First-principles data

Crystal & Symmetry & Case & Method & Remark & Net moment [μB/atom] & experiment \\
\hline
Ba2HfRuO6 & P4/mmm & +1.6% biaxial strain in the (001) plane & WC & not the ground state & 0.2 & - \\
orthorhombic CsZnCrF₆ & Imma, #74 & - & PBE+U & - & 0.3 & - \\
cubic CoCu₂ & Fm3̄m, #225 & - & TPSS & - & 0.6 & - \\
tetragonal Be₃CoO₄ & I4̄2m, #121 & - & PBEsol & - & 0.4 & - \\
monoclinic AgCuV₂O₄ & Cm, #8 & - & r2SCAN & - & 0.5 & - \\
triclinic Sr₄CrMo₂O₁₂ & P1, #1 & - & r2SCAN & - & 0.1 & - \\
tetragonal Fe₂Co₅Ni & P4/mmm, #123 & - & PBEsol & - & 1.7 & - \\
FeCoPtNi & Pmmm & - & WC & - & 1.4 & FeCoPtNi (alloy, Fm-3m): saturation moment per atom = 1.452 μB (50 K, isothermal magnetization) \\